GeS in R3m, (11-20) surface plane, slab thickness = 11.3 Å by DFT-PBEsol → electron affinity (EA) 4.10 eV; vs measured: GeS (Pnma): electron affinity = 4.11 eV (photoemission ionisation energy minus band gap)
Ga5P2As3 in Imm2, (100) surface, 7.9 Å film by PBEsol+D3(BJ) → electron affinity (EA) 4.07 eV
KCl, (110)-oriented film, roughly 9 Å in thickness, outermost K sites occupied by Cs by HSE06@PBE → electron affinity (EA) 0.74 eV
quartz (SiO2) in P3221, (0001) surface plane, slab thickness = 7.3 Å by DFT-PBE → electron affinity (EA) 4.78 eV; vs measured: SiO2 (phase not stated): electron affinity = 0.9 eV
WMoS2Se2 in Pm, sheet, 2 layers by r2SCAN+rVV10 (remark: doubtful) → electron affinity (EA) 5.09 eV
rocksalt NaBr in Fm-3m, (110) surface plane, slab thickness = 4.2 Å by DFT-HSE06 → electron affinity (EA) 2.00 eV; vs measured: NaBr (Fm-3m): electron affinity = 0.4 eV (experimental parameter quoted from the review by Poole et al.)
SnKAs in P63mc, (10-10) surface plane, slab thickness = 7.1 Å by DFT-r2SCAN → electron affinity (EA) 2.73 eV
RbCs2I3 in I4/mmm, (110) surface plane, slab thickness = 7.5 Å by HSE06@PBE → electron affinity (EA) 1.30 eV
MoWSe2Te2 in Pmn21, two-dimensional crystal, 1 ML by DFT (LDA) (remark: doubtful) → electron affinity (EA) 4.77 eV
Zn2CdS2Se in I-4m2, (100) surface plane, slab thickness = 4.0 Å by DFT (LDA) → electron affinity (EA) 3.72 eV
rhombohedral Al4C3 in R-3m, (11-20) surface plane, slab thickness = 8.4 Å by DFT-PBEsol → electron affinity (EA) 3.86 eV
hexagonal Gd2O3 in P-3m1, (0001) surface, 17.9 Å film by DFT-PBE → electron affinity (EA) 2.92 eV; vs measured: Gd2O3 (Ia-3): electron affinity = 2.5 eV
ZnCdTe2 in R3m, (11-20) surface plane, slab thickness = 6.6 Å by DFT-PBEsol → electron affinity (EA) 3.72 eV
B2AlN3 in I-4m2, (100) surface plane, slab thickness = 8.2 Å by DFT-PBE → electron affinity (EA) 3.88 eV
Cd5S3Se2 in I-4m2, (100) surface plane, slab thickness = 6.3 Å by DFT-r2SCAN → electron affinity (EA) 3.98 eV
GeBiSbTe4 in P21/m, sheet, 1 layer by HSE06@PBE → electron affinity (EA) 3.93 eV
PbO, two-dimensional crystal by DFT-PBE → electron affinity (EA) 2.05 eV
6H-CdI2 in P-3m1, two-dimensional crystal, N = 2 layers by PBE+D3(BJ) → electron affinity (EA) 3.93 eV
AlGa4Sb5 in R3m, (11-20) surface plane, slab thickness = 4.3 Å by DFT-PBEsol → electron affinity (EA) 3.87 eV
Cd2SSe in P3m1, (11-20) surface plane, slab thickness = 6.4 Å by revPBE+D3(BJ) → electron affinity (EA) 3.91 eV
KCsBr2 in R-3m, (11-20) surface plane, slab thickness = 5.0 Å by DFT-PBE → electron affinity (EA) 1.58 eV
CdCsBr3 in P63/mmc, (10-10) surface plane, slab thickness = 19.8 Å by DFT-r2SCAN → electron affinity (EA) 2.43 eV
sinoite (Si2N2O), (010) surface plane, slab thickness = 5.5 Å by DFT-PBE → electron affinity (EA) 3.80 eV
SnGeO4 in P21/c, (001) surface plane, slab thickness = 7.5 Å by HSE06@PBE → electron affinity (EA) 6.60 eV